zircon-type GdCrO4: calculated and measured properties

Net moment
- measured: 1.312 μB (saturation moment per atom, powder, 4 K, SQUID magnetometry at 9 T)
- calculated, r²SCAN+U: 1.333 μB/atom
- calculated, DFT (PBE): 1 μB/atom
- calculated, DFT (r2SCAN): 1.333 μB/atom
- calculated, hybrid DFT (HSE06): 1.333 μB/atom
- calculated, DFT (PBEsol): 1.333 μB/atom
- calculated, HSE12s: 1.333 μB/atom
- calculated, PBEsol+SOC: 1.326 μB/atom

Lattice constant c
- measured: 6.315 Å (diffraction)
- calculated, DFT (PBEsol): 6.256 Å

Volume
- measured: 13.66 Å³/atom (diffraction)
- calculated, DFT (r2SCAN): 13.57 Å³/atom
- calculated, DFT (PBEsol): 13.37 Å³/atom
- calculated, MACE-MPA-0 (machine-learned potential): 14.11 Å³/atom
- calculated, DFT (PBE): 13.91 Å³/atom
- calculated, r²SCAN+U: 13.6 Å³/atom

Lattice constant a
- measured: 7.204 Å (diffraction)
- calculated, DFT (PBEsol): 7.163 Å